{"compound": "Pb2GeSi", "space_group": "No. 160", "method": "PET-MAD-S 1.6 (machine-learned potential)", "heat of formation [eV per atom]": 0.33}
{"compound": "iron(II) selenide", "space_group": "No. 194", "method": "r2SCAN", "remark": "not the ground state; doubtful: it relaxed to a cell whose proportions differ from the given one's by over 8%", "volume per atom [Å^3/atom]": 18.1, "expt.": "volume 17.06 Å³/atom (diffraction)"}
{"compound": "silicon carbide", "space_group": "No. 156", "system": "under +1.5% shear between [11-20] and [0001]", "method": "MVS", "calculated energy band gap [eV]": 2.16, "expt.": "unstrained SiC (4H, P63mc): band gap 3.25 eV (298 K)"}
{"compound": "MnV2Te4", "space_group": "No. 8", "method": "PET-OMat-S (machine-learned potential)", "remark": "doubtful: it relaxed to a cell whose proportions differ from the given one's by over 8%; without LO-TO splitting", "ω_max(Γ) [cm⁻¹]": 225}